Computed values

## β-gallium(II) sulfide, gallium-site cadmium, -2.25% biaxial strain in the (0001) plane, 1/16 doping
PBE+D3(BJ) results
substitution energy: 1.78 eV

## CoNiCu2 (100) (space group I-4m2, #119), 5.3 Å slab
DFT (PBEsol) results
work function: 4.83 eV

## LaZn3Si2 (space group P6/mmm, #191)
DFT (PBEsol) results
density of states within about 0.4 eV of the Fermi level: 0.446 states/eV per atom

## Hf5ScFeSb2 (space group Amm2, #38)
DFT (PBEsol) results
density: 11.33 g/cm³
mean distance to the nearest neighbour: 2.735 Å
lattice constant a: 3.591 Å
lattice constant b: 13.37 Å
lattice constant c: 7.554 Å
mean distance from Sc to its 2 nearest neighbours: 2.724 Å

## alpha-beryllia
PW91 results
calculated band gap: 7.66 eV
measured: band gap 10.2 eV (bromellite)

## Al2PSb (11-20) (space group P3m1, #156), 18.4 Å slab
DFT-LDA results
remark: doubtful: it includes the strain energy of another functional's geometry
surface energy: 0.58 J/m²

## fluorite-type cobalt disilicide (111) (space group Fm-3m, #225), 18.6 Å slab
r2SCAN meta-GGA results
density of states at the Fermi level: 0.466 states/eV per atom

## SnSi3C2Ge2 (space group P3m1, #156)
r2SCAN meta-GGA results
density of states within about 0.4 eV of the Fermi level: 0.095 states/eV per atom

## Ti2W3CN4 (space group P3m1), neutral Ti vacancy (site 1 of 2), 40-atom cell, from the pure elements
DFT (PBEsol) results
formation energy: 3.02 eV

## SrMgInAg (space group I4/mmm, #139)
DFT (PBEsol) results
density: 5.644 g/cm³
mean distance to the nearest neighbour: 3.031 Å
lattice constant a: 4.913 Å
lattice constant c: 16.31 Å
mean distance from Mg to its 5 nearest neighbours: 2.908 Å
mean distance from In to its 5 nearest neighbours: 2.995 Å

## GaAlN2 (010) (space group Pmc2_1, #26), 16.3 Å slab
PBE0@PBE results
electron affinity: 2.75 eV

## Ga2PAs (100) (space group P-4m2, #115), 17.7 Å slab
HSE06@PBE results
calculated band gap: 1.55 eV
measured: bulk Ga2PAs (alloy, F-43m): band gap 2.0 eV (300 K)